DFT results

Compound & Space group & Case & Theory & Remark & Compression modulus [GPa] & observed \\
\hline
arcanite (potassium sulphate) & - & - & r2SCAN0 & - & 35 & - \\
orthorhombic indium vanadate & - & - & BEEF-vdW, Reuss's bound, as under hydrostatic pressure & - & 73 & bulk modulus 69 GPa (powder, synchrotron X-ray diffraction in a diamond-anvil cell) \\
Pt (platinum) & - & - & DFT-LDA & - & 308 & bulk modulus 276.4 GPa (300 K, Vinet fit, shock compression) \\
NaCl-type terbium mononitride & - & - & RPBE & - & 148 & bulk modulus 176 GPa (high-pressure X-ray powder diffraction to 43 GPa) \\
CaZn2 & No. 74 & - & revPBE+D3 & - & 52 & - \\
Cd2SiO4 & Fddd & on the r2SCAN structure & AFQMC, under hydrostatic pressure & in a supercell of 14 atoms, carried to the infinite crystal by the RPA & 121 & bulk modulus 119.5 GPa (thenardite structure, high-pressure structure refinement) \\
orthorhombic lanthanum gallate & - & - & PBE0 & - & 179 & bulk modulus 172 GPa (isothermal equation of state from diffraction to 2.2 GPa) \\
hexagonal vanadium diboride & - & - & B3LYP & - & 292 & bulk modulus 322 GPa \\
chalcopyrite AgGaS2 & I-42d & - & BEEF-vdW & - & 54 & bulk modulus 67 GPa (chalcopyrite) \\
tetragonal zircon BiVO4 & I41/amd & - & HSEsol & - & 133 & BiVO4 (C2/c): bulk modulus 150 GPa \\
chalcopyrite cadmium tin arsenide & - & - & B3LYP & - & 48 & - \\
CdSiP2 (cadmium silicon phosphide) & No. 122 & - & PET-MAD, Reuss's bound at 300 K, on a structure that the potential relaxed and DFT didn't & - & 74 & bulk modulus 97 GPa (chalcopyrite) \\
chalcopyrite zinc silicon phosphide & No. 122 & - & vdW-DF-cx & - & 91 & bulk modulus 97.5 GPa (powder) \\
rutile nickel(II) fluoride & - & - & DFT-LDA & - & 147 & bulk modulus 120.7 GPa (adiabatic) \\
BaMnF4 (barium manganese fluoride) & No. 36 & - & r2SCAN0 & - & 60 & - \\
rhodochrosite (manganese(II) carbonate) & - & - & r2SCAN+D4, Reuss's bound, as under hydrostatic pressure & - & 107 & bulk modulus 114 GPa (rhodochrosite, 300 K) \\
EuMnO3 & Pnma & - & PET-OMat, Reuss's bound at 300 K, on a structure that the potential relaxed and DFT didn't & - & 134 & bulk modulus 170 GPa (orthorhombic perovskite, 300 K, synchrotron powder XRD in diamond anvil cell) \\
chalcopyrite copper indium telluride & - & - & SCAN & - & 49 & bulk modulus 45.4 GPa (chalcopyrite) \\
LuMnO3 (lutetium manganite) & No. 185 & - & PBE+D3 & - & 165 & - \\
sillenite-type Bi12GeO20 & - & - & SCAN & - & 63 & bulk modulus 63.3 GPa \\
LiGdF4 (gadolinium lithium fluoride) & No. 88 & - & PBEsol, Reuss's bound at 300 K, on the crystal relaxed again in that & - & 74 & bulk modulus 76 GPa (Birch-Murnaghan fit) \\
chalcopyrite cadmium germanium arsenide & - & - & r2SCAN meta-GGA & - & 61 & bulk modulus 69.9 GPa (from the measured elastic constants of Hailing et al. 1982) \\
3C-silicon carbide & No. 216 & - & PBE+D3 & - & 222 & bulk modulus 225 GPa (zinc blende (3C, beta), quoted earlier experiment) \\
ErPdSb & F-43m & - & r2SCAN0 & - & 105 & - \\
beta-FeB & Pnma & - & r2SCAN meta-GGA & - & 237 & bulk modulus 248 GPa (powder, X-ray diffraction in a diamond anvil cell to 24 GPa) \\
hP12-tungsten diboride & No. 194 & - & vdW-DF3-opt2 & - & 328 & bulk modulus 349 GPa (powder, ultrasonic) \\
Al2W3O12 (aluminum tungstate) & No. 60 & - & GGA-PBEsol & - & 54 & - \\
skutterudite PrRu4P12 & - & - & LAK & - & 157 & bulk modulus 207 GPa (give or take 12, at room temperature, by x-ray diffraction under pressure, on a powder) \\
delafossite palladium cobaltate & - & - & revPBE+D3, Reuss's bound, as under hydrostatic pressure & - & 206 & bulk modulus 224 GPa (delafossite, 3rd-order Birch-Murnaghan fit, high-pressure XRD) \\
perovskite potassium trifluorozincate & No. 221 & single point on the r2SCAN geometry & AFQMC, under hydrostatic pressure & in a supercell of 5 atoms, carried to the infinite crystal by the RPA & 73 & bulk modulus 79.97 GPa (cubic perovskite, 295 K, adiabatic, from single-crystal elastic constants, ultrasonic pulse) \\
hcp zinc & - & - & vdW-DF-cx, Reuss's bound, as under hydrostatic pressure & - & 67 & bulk modulus 72 GPa (hcp) \\
CsMnBr3 (cesium manganese tribromide) & No. 194 & - & vdW-DF3-opt2 & - & 19 & - \\